Simulation summary

AM05 run on AuInNb [No. 194] finished: DOS within ~0.2 eV of EF = 0.971 states/eV per atom
DFT-r2SCAN run on NbRu3Ta2 [No. 123], at a pressure of 5 GPa finished: DOS within ~0.2 eV of EF = 0.650 states/eV per atom
DFT-PBEsol run on Mo2S4V [No. 12], +2.4% strain along [001], no Poisson relaxation finished: DOS within ~0.2 eV of EF = 0.529 states/eV per atom, spin polarization near the Fermi level = -7.23 %, maximum site-projected spin moment = 1.342 Bohr magnetons, strain energy = 5.974 meV per atom, uniaxial stress (+ tensile, − compressive) = 5.327 GPa
DFT-r2SCAN run on Cu3Au-type InNi3, under +1.8% shear between [110] and [001] finished: DOS within ~0.2 eV of EF = 0.690 states/eV per atom, Fermi velocity averaged over the Fermi surface = 2.969 10⁵ m/s, spin polarization near the Fermi level = -64.11 %, maximum site-projected spin moment = 0.355 Bohr magnetons, strain energy = 1.446 meV per atom, shear stress component = 2.013 GPa
DFT-PBEsol run on Fe6GaTa [No. 123], -1.5% strain applied along the [001] axis finished: DOS within ~0.2 eV of EF = 0.820 states/eV per atom, spin polarization near the Fermi level = -44.18 %, maximum site-projected spin moment = 2.081 Bohr magnetons, strain energy = 1.279 meV per atom, uniaxial stress (+ tensile, − compressive) = -1.824 GPa
DFT-PBEsol run on Ca6Cr2O [No. 225] (remark: not the ground state) finished: DOS within ~0.2 eV of EF = 0.750 states/eV per atom, spin polarization near the Fermi level = -16.76 %, Voigt–Reuss–Hill shear modulus = 15.96 GPa, Young's modulus (Voigt–Reuss–Hill average) = 41.14 GPa, C11 = 42.87 GPa, C12 = 27.21 GPa
vdW-DF3-opt1 run on Hf2SSe5Ti [No. 156] finished: DOS within ~0.2 eV of EF = 0.124 states/eV per atom
r²SCAN+rVV10 run on C2PbSi [No. 25], at a pressure of 0.5 GPa finished: DOS within ~0.2 eV of EF = 0.304 states/eV per atom
HSEsol run on Ag3Ti2 [No. 139], at a pressure of 10 GPa finished: DOS within ~0.2 eV of EF = 0.413 states/eV per atom, spin polarization near the Fermi level = -3.57 %, maximum site-projected spin moment = 0.880 Bohr magnetons
DFT (LDA) run on Mg3P4Pd3 [No. 215], constrained to the Mg3Cu3P4 lattice (remark: doubtful) finished: DOS within ~0.2 eV of EF = 0.409 states/eV per atom
SOGGA run on Y3IrAl3SnGe [P-6] finished: DOS within ~0.2 eV of EF = 0.265 states/eV per atom
DFT-HSE06 run on Nb6NiPt [No. 200] finished: DOS within ~0.2 eV of EF = 0.768 states/eV per atom, Voigt–Reuss–Hill shear modulus = 97.14 GPa, Young's modulus (Voigt–Reuss–Hill average) = 252.8 GPa, C11 = 415.4 GPa, C12 = 110.1 GPa, C44 = 71.19 GPa
DFT-r2SCAN run on As4ReRh3 [No. 6], +1% biaxial strain parallel to (001) finished: DOS within ~0.2 eV of EF = 0.536 states/eV per atom, strain energy = 2.736 meV per atom, average in-plane normal stress (+ tensile, − compressive) = 2.599 GPa
DFT-PBEsol run on Cu3Hf2Pt3 [No. 47] finished: DOS within ~0.2 eV of EF = 0.710 states/eV per atom
DFT-PBEsol run on AlIrU [No. 189] finished: DOS within ~0.2 eV of EF = 1.645 states/eV per atom, spin polarization near the Fermi level = 51.47 %, maximum site-projected spin moment = 1.444 Bohr magnetons [experimental value: ordered moment = 0.93 μB (for U, give or take 0.1, at a low temperature, by neutron diffraction, on a single crystal)]
LAK run on TiTa4Re5 [P4/mmm] finished: DOS within ~0.2 eV of EF = 0.438 states/eV per atom
DFT-PBEsol run on Cr3Sn [No. 223] finished: DOS within ~0.2 eV of EF = 0.948 states/eV per atom, Voigt–Reuss–Hill shear modulus = 97.33 GPa, Young's modulus (Voigt–Reuss–Hill average) = 254.0 GPa, C11 = 364.8 GPa, C12 = 143.3 GPa, C44 = 89.29 GPa
vdW-DF-C09 run on Co2IrPd [No. 11] finished: DOS within ~0.2 eV of EF = 1.256 states/eV per atom, spin polarization near the Fermi level = -18.49 %, maximum site-projected spin moment = 1.759 Bohr magnetons
DFT-PBEsol run on Ru3Ir4Co [Amm2], -1.5% uniaxial strain along [100] finished: DOS within ~0.2 eV of EF = 1.024 states/eV per atom, strain energy = 4.159 meV per atom, uniaxial stress (+ tensile, − compressive) = -6.914 GPa
OFR2 run on C5Ti2WZr2 [No. 160], +2% strain applied along the [0001] axis finished: DOS within ~0.2 eV of EF = 0.226 states/eV per atom
MS-PBEl run on B4Mn2W [No. 71], (010)-plane biaxial strain: +4.5%, cell clamped out of plane finished: DOS within ~0.2 eV of EF = 0.343 states/eV per atom, spin polarization near the Fermi level = -25.05 %, maximum site-projected spin moment = 2.243 Bohr magnetons
DFT-PBEsol run on Bi3Ga2In3P2 [No. 160], constrained to the In3Ga2P2Sb3 lattice finished: DOS within ~0.2 eV of EF = 0.143 states/eV per atom
PBEsol+SOC run on Co3AgAl4 [P3m1] finished: DOS within ~0.2 eV of EF = 0.845 states/eV per atom, maximum site-projected spin moment = 1.405 Bohr magnetons, max. abs. orbital moment on a single atom = 0.093 Bohr magnetons
DFT-r2SCAN run on Sr2Si3 [Cmcm], +1.2% biaxial strain in the (001) plane finished: DOS within ~0.2 eV of EF = 0.444 states/eV per atom, strain energy = 2.358 meV per atom, average in-plane normal stress (+ tensile, − compressive) = 1.254 GPa
DFT-r2SCAN run on Ir4MgSc [No. 216], +1% strain applied along the [111] axis finished: DOS within ~0.2 eV of EF = 0.850 states/eV per atom, strain energy = 1.450 meV per atom, uniaxial stress (+ tensile, − compressive) = 2.813 GPa
optPBE-vdW run on B4Nb3 [No. 71] finished: DOS within ~0.2 eV of EF = 0.299 states/eV per atom
DFT-PBEsol run on AgAlSe2 (silver aluminum selenide) [No. 140] finished: DOS within ~0.2 eV of EF = 0.023 states/eV per atom
DFT-HSE06 run on CrNi3Pt4 [No. 139], -2.4% strain applied along the [001] axis finished: DOS within ~0.2 eV of EF = 0.371 states/eV per atom, spin polarization near the Fermi level = -45.96 %, maximum site-projected spin moment = 3.017 Bohr magnetons
DFT-PBEsol run on Al3As2B2N3 [No. 160] finished: DOS within ~0.2 eV of EF = 0.121 states/eV per atom
SG4 run on Ag8Cu [No. 164] finished: DOS within ~0.2 eV of EF = 0.267 states/eV per atom
DFT-PBEsol run on beta′-RuTa, -1% biaxial strain parallel to (100) finished: DOS within ~0.2 eV of EF = 0.993 states/eV per atom, Fermi velocity averaged over the Fermi surface = 4.882 10⁵ m/s, strain energy = 3.667 meV per atom, average in-plane normal stress (+ tensile, − compressive) = -3.534 GPa
DFT-r2SCAN run on MnP-type molybdenum monoarsenide, +1% biaxial strain parallel to (001) finished: DOS within ~0.2 eV of EF = 0.556 states/eV per atom, strain energy = 2.438 meV per atom, average in-plane normal stress (+ tensile, − compressive) = 2.247 GPa